First-principles data

tetragonal K3NaS2 (#129) was studied in HSEsol, where its calculated Eg equals 3.25 eV.
rhombohedral Tl2HgBe2F8 (#166) was studied in HSE06 hybrid DFT, where its calculated Eg equals 3.87 eV.
Within HSE06 hybrid DFT, Ba3NS (C2/m) is found to have a calculated Eg of 0.00 eV.
tetragonal lanthanum zinc titanate (La2ZnTiO6) (#87) was studied in HSE06 hybrid DFT, where its calculated Eg equals 4.61 eV. As measured, La2ZnTiO6 (P21/c) has a band gap of 3.9 eV (powder, diffuse reflectance).
monoclinic SrSiOS2 (#4) was studied in r2SCAN meta-GGA, where its calculated Eg equals 4.38 eV.
Within HSE06 hybrid DFT, NbSeBr (P21/m) is found to have a calculated Eg of 0.00 eV.
rhombohedral magnesium gallate (MgGa2O4) (#160) was studied in r2SCAN meta-GGA, where its calculated Eg equals 3.31 eV.
Within DFT (PBE), monoclinic Tl2Sn2S5 (#15) is found to have a calculated Eg of 1.14 eV. Measurements on it find a band gap of 1.17 eV.
tetragonal BiMgO2Cl (#99) was studied in r2SCAN+rVV10, where its calculated Eg equals 2.75 eV.
Within r2SCAN meta-GGA, orthorhombic Cs3NaPd2H4 (#63) is found to have a calculated Eg of 1.04 eV.
rhombohedral Tl2AgI3 (#148) was studied in HSEsol, where its calculated Eg equals 2.94 eV.
Within r2SCAN+U, zircon-type ErCrO4 (remark: 4f levels left out) is found to have a calculated Eg of 0.38 eV.
Sc3CNF2 (P2/m) was studied in HSE06 hybrid DFT, where its calculated Eg equals 0.82 eV.
Ba2FeO3 (Immm) was studied in HSE06 hybrid DFT, where its calculated Eg equals 1.94 eV.
Rb2PbCr2O8 (R-3m) was studied in r2SCAN+rVV10, where its calculated Eg equals 2.64 eV.
tetragonal BaAgSeF (#129) was studied in HSE06 hybrid DFT, where its calculated Eg equals 2.33 eV.
Within r2SCAN meta-GGA, tetragonal TiMoSn4 (#140) is found to have a calculated Eg of 0.00 eV.
trigonal LaSbSiO6 (#149) was studied in HSE06 hybrid DFT, where its calculated Eg equals 5.80 eV.
Within r2SCAN+rVV10, monoclinic La2ThSnS3 (#9) is found to have a calculated Eg of 0.08 eV.
Within HSE06 hybrid DFT, orthorhombic CuZn2GaTe4 (#31) is found to have a calculated Eg of 1.80 eV.
NaZrSbO (P4/nmm) was studied in HSE06 hybrid DFT, where its calculated Eg equals 0.42 eV.
Within HSE06 hybrid DFT, Na3Li4Ca4Bi5 (I-4) is found to have a calculated Eg of 1.54 eV.
Within HSE06+D3, cubic TlNiCl3 (#221) is found to have a calculated Eg of 3.11 eV.
monoclinic Gd2MgMnO6 (#14) was studied in DFT (PBE), where its calculated Eg equals 2.06 eV.